DFT results

Within CHGNet 0.3.0 (machine-learned potential), 2H-LiNbS2 is found to have a volume of 15.9 Å³ per atom. In experiments on it, the volume is 15.49 Å³/atom (diffraction).

Co1 Mn1 Ni1 Pt1 [Pmm2, no. 25] was studied in DFT-PBEsol, where its volume equals 12.3 Å³ per atom.